compound, symmetry, system, functional, result, lab value
WMoN₂, No. 194, -, DFT-PBEsol, ΔE_f -0.49 eV atom⁻¹, -
Ta3Nb3Sb2, Pmm2, -, PET-OMat-S (machine-learned potential), G_H 70.15 GPa; Hill-averaged Young's modulus 184.6 GPa, -
Ag₂ScAlO₄, No. 187, -, DFT-PBE, effective mass of electrons 0.50 mₑ, -
In₃P₂As, No. 21, +1.5% axial strain along [010] at fixed cross-section, DFT-PBE, elastic strain energy 1.504 meV per atom; uniaxial tensile stress (negative in compression) 1.119 GPa, -
InGa3Al2N6, Pm, "+2% uniaxial strain along [010], other dimensions held", DFT-PBEsol, effective mass of electrons 0.17 mₑ, -
zincblende zinc sulfide, -, -, DFT-PBE, atomic volume 20.2 Å³ per atom, volume = 19.09 Å³/atom (diffraction)
In₃Na₅O₄, No. 69, -, DFT-PBE, ΔE_f -0.93 eV atom⁻¹, -
MoNiSi, No. 216, -, DFT-r2SCAN, lowest optical phonon frequency at Γ (imaginary shown as negative) 254.4 cm^-1, -